DFT results

DFT (PBE) gives ZrAs (F-43m) (remark: doubtful: it includes the strain energy of another functional's geometry) a total energy with respect to the P63/mmc structure of 717.4 meV/atom.
PET-MAD-S 1.6 (machine-learned potential) predicts that VNb₂CN₂ (C2) has a lowest ω_opt(Γ) (< 0 if imaginary) of 276.5 cm-1.
DFT (PBE) predicts that CoCu (P4/nmm) has an elastic stiffness constant C12 of 78.72 GPa, an elastic stiffness constant C13 of 138.3 GPa, an elastic stiffness constant C33 of 202.6 GPa, an elastic stiffness constant C44 of 102.6 GPa, a largest atomic spin magnetic moment of 1.585 Bohr magnetons and a Drude ħω_p (rms average over x, y and z) of 6.304 eV.
SevenNet-l3i5 (machine-learned potential) predicts that In2CO (P-6m2) has a formation energy per atom of -0.2 eV/atom.
EAM (force field) gives W3Ta5 (P2/m) (+4.5% shear strain between [001] and [010]) a ΔE vs. the undeformed cell of 9.437 meV/atom and a stress in shear of 3.905 GPa.
GW (G0W0 from PBE) predicts that TiSiO4 (Cmmm) has a computed Eg of 2.8 eV.
DFT (LDA) predicts that Ti₄GaAl₃ (Pmmm) (biaxially strained by +0.5% in the (010) plane) has a total density of states (TDOS) at EF of 0.863 states/eV per atom.
DFT (LDA) predicts that SnHf3O8 (P3m1) (+0.8% biaxial strain in the (0001) plane) has a unit cell dimension a of 6.321 Å, a cell parameter along the c axis of 10.12 Å, a crystallographic density Dx of 3.711 g/cm3, a mean nearest-neighbor separation of 1.920 Å, a shortest bond length from Hf to its first coordination sphere of 1.910 Å and a maximum first-shell bond length around hafnium of 1.928 Å.
DFT (PBEsol) predicts that WTi3O8 (C222) (+3% biaxial strain in the (010) plane) has a unit cell dimension a of 5.603 Å, a cell length b of 9.036 Å, a cell parameter along the c axis of 5.606 Å, a crystallographic density Dx of 5.329 g/cm3, a mean nearest-neighbor separation of 1.950 Å and a shortest bond length from O to its first coordination sphere of 1.923 Å.
Experimentally, PbO (P4/nmm) has a volume of 19.84 Å³/atom (diffraction). DFT (PBEsol) gives lead monoxide (PbO) (P6₃/mmc) (remark: doubtful) an atomic volume of 17 Å³ per atom.
DFT (PBE) predicts that TaNbC₂ (R3̄m) has a lowest ω_opt(Γ) (< 0 if imaginary) of 95.66 cm-1.
MACE-MPA-0 (machine-learned potential) gives LaTi₃Si₄ (Pm) an atomic volume of 18 Å³ per atom.
DFT (PBE) gives Mg₂CdZn₃O₆ (P3m1) (biaxially strained by -1% in the (112̄0) plane) a unit cell dimension a of 3.078 Å, a cell parameter along the c axis of 15.11 Å, a crystallographic density Dx of 6.016 g/cm3, a mean nearest-neighbor separation of 2.148 Å, a shortest bond length from Cd to its first coordination sphere of 2.342 Å and a maximum first-shell bond length around cadmium of 2.349 Å.
rev-vdW-DF2 gives Mg₂CdSnS₄ (Pmm2) an atomic volume of 25 Å³ per atom.
When NaBr (Fm-3m) is measured, the band gap is 7.5 eV (rock-salt, approximate). WC gives rock-salt sodium bromide a computed smallest direct gap of 4.041 eV.
DFT (PBEsol) gives Hf₂ZrNbO₈ (P4̄m2) (biaxially strained by -1.2% in the (001) plane) (remark: doubtful: the average over energy may be far from the value at the Fermi level itself, and can even change the other way) a DOS within ~0.4 eV of EF of 0.267 states/eV per atom.
DFT (PBE) gives BaCaFeH₆ (F4̄3m) (remark: doubtful) a mh* (harmonic average over directions) of 6.902 mₑ.
DFT (r2SCAN) gives Sr2HfRuO6 (C2/m) (+2% biaxial strain in the (001) plane) a DOS within ~0.2 eV of EF of 0.207 states/eV per atom, a spin polarization near EF of -100 % and a largest atomic spin magnetic moment of 1.481 Bohr magnetons.
DFT (PBE) predicts that Zn₂CuGeO₄ (R3m) has an atomic volume of 13 Å³ per atom.
DFT (PBEsol) predicts that Fe₂CoPd₂Ni₃ (C2/m) has a unit cell dimension a of 8.860 Å, a cell length b of 5.139 Å, a cell parameter along the c axis of 5.072 Å, a crystallographic density Dx of 9.802 g/cm3, a mean nearest-neighbor separation of 2.536 Å and a lattice parameter β (conventional cell) of 124.8 degrees.
PET-OMAD-S (machine-learned potential) predicts that Sn5SiGe6 (P31m) (+1.5% shear strain between [1-100] and [11-20]) has a ΔE vs. the undeformed cell of 0.484 meV/atom and a stress in shear of 0.383 GPa.
DFT (PBEsol) predicts that LaSc₃O₆ (P3m1) has a mh* (harmonic average over directions) of 1.398 mₑ.
hybrid DFT (HSE06) gives orthorhombic SiS2 (Ibam) (-0.75% uniaxial strain along [010]) a computed smallest direct gap of 4.150 eV.
When Al0.5In0.5N (alloy, wurtzite, P63mc) is measured, the optical gap is 2.56 eV (film, sputtered on sapphire, degenerate n-type 10^20-10^21 cm-3, Burstein-Moss shifted). GW (G0W0 from PBE) predicts that InAlN2 (P3m1) (-1.5% uniaxial strain along [0001]) has a computed Eg of 1.9 eV.